Calculated properties

With r²SCAN+rVV10, we obtain for Y2Cr2S5 (P21/c) an E_f of -1.72 eV per atom. With PBEsol+DMFT at 600 K with a fixed double counting, we obtain for cubic tetranickel nitride (double counting: fixed, kelvin: 600) a magnetic-ion character at the poorer band edge in DMFT, set to 0 if gapless or if a wide band determines the gap of 0.00 %. With r²SCAN, we obtain for ZrCo3Ga2 (P-3m1) a density of 8.52 g cm⁻³, a formation energy ΔEcp relative to the most competing phases of 36 meV per atom, a cohesion energy of 4.58 eV per atom and a DOS at EF of 0.28 per eV per atom. Calculations on yttrium borate (Pnma, No. 62) with r²SCAN yield a volume per atom of 13.3 Å3/atom. In experiments on YBO3 (Cmcm), the volume is 10.89 Å³/atom (diffraction). With HSE06, we obtain for TbH3 (Pmmn) (remark: 4f levels left out) a computed E_gap of 1.47 eV. With r²SCAN, we obtain for Ba3Zn3N4 (P-62m, No. 189) a net magnetization of 0.00 μB/atom. Calculations on Y2Sc2ZrP3 (P1, No. 1) with r²SCAN+rVV10 yield a largest atomic magnetic moment of 0.95 μ_B, a magnetisation μ0M of 0.01 T, a modulus of the electron spin polarization P(EF) of 0.00 % and an E(lowest non-FM order) − E(FM) of -19 meV per magnetic atom. Calculations on LaV3O6 (C2/m, No. 12) with r²SCAN+U yield a volume per atom of 12.9 Å3/atom. Calculations on AuRuF7 (Pnma, No. 62) with r²SCAN+rVV10 yield a density of 5.34 g cm⁻³, a formation energy ΔEcp relative to the most competing phases of 16 meV per atom and a cohesion energy of 3.49 eV per atom. Calculations on Mo3Co2BeC (Fd-3m) with r²SCAN, harmonic yield a min ω_opt(Γ) (r2SCAN, < 0 if imaginary) of 117 cm⁻¹, a r2SCAN frequency of the highest-lying Γ phonon before the LO-TO correction of 671 cm⁻¹, a lowest r2SCAN vibrational frequency among modes that double the unit cell (negative for an imaginary mode) of 92 cm⁻¹, a wavenumber of the largest imaginary mode at the r²SCAN level (written as negative, 0 if absent) of 0 cm⁻¹, a r²SCAN maximum phonon frequency ω_max of 672 cm⁻¹ and a r²SCAN mean phonon frequency of 295 cm⁻¹. Calculations on BaGe2NbN5 (P21/c) with r²SCAN yield an E_f of -0.71 eV per atom. Calculations on La3GaP4 (Pnma, No. 62) with r²SCAN+rVV10 yield a density of 5.07 g cm⁻³, a formation energy ΔEcp relative to the most competing phases of 83 meV per atom, a cohesion energy of 5.15 eV per atom and a DOS at EF of 0.02 per eV per atom.